DFT results

aluminum antimonide (AlSb), under biaxial strain of +1.6% in the (001) plane, other dimensions fixed
functional: DFT-PBEsol
computed band gap: 1.07 eV
measured: unstrained AlSb (zincblende, F-43m): band gap 1.62 eV

InGaAl2N4 (P-42m), at 7.5 GPa
functional: DFT-HSE06
computed band gap: 3.24 eV

Sn2NiCu2Ag3 (R3m), pressure: 12 GPa
functional: DFT-PBE
computed band gap: 0.00 eV

B20 CoSi (P213), -3% biaxial strain in the (001) plane, other dimensions held
functional: DFT-PBEsol
computed band gap: 0.00 eV

Zr2ScKO6 (Amm2)
functional: DFT-PBE
computed band gap: 3.39 eV

antimony(III) telluride (Sb2Te3) (R-3m), pressure: 1 GPa
functional: r2SCAN+D3(BJ)
computed band gap: 0.00 eV
measured: Sb2Te3 (tetradymite, R-3m) at ambient pressure: band gap 0.3 eV (298 K)

AlGa2P3 (P3m1)
functional: HSEsol
computed band gap: 2.25 eV

indium monotelluride (InTe), two-dimensional (2D) nanosheet, fixed InSe cell
functional: PBE+D4
computed band gap: 1.19 eV

SnZnSi2O6 (C2/c), +0.75% biaxial strain in the (100) plane
functional: DFT-r2SCAN
computed band gap: 3.58 eV

Zn3MgO4 (Cm), (001) biaxial strain, ε = +1.5%
functional: DFT-PBE
computed band gap: 1.20 eV
measured: Mg0.25Zn0.75O (alloy, wurtzite, P63mc): band gap 3.8 eV (film, 300 K, optical absorption)

indium monoselenide (InSe) (P63mc)
functional: DFT-PBE
computed band gap: 0.00 eV
measured: InSe (phase not stated): band gap 1.3 eV (298 K, direct, bulk)

Al2GaN3 (P3m1)
functional: PBE0@PBE
computed band gap: 4.74 eV
measured: Al2GaN3 (alloy, P63mc): band gap 4.87 eV (film, optical transmittance and reflectance)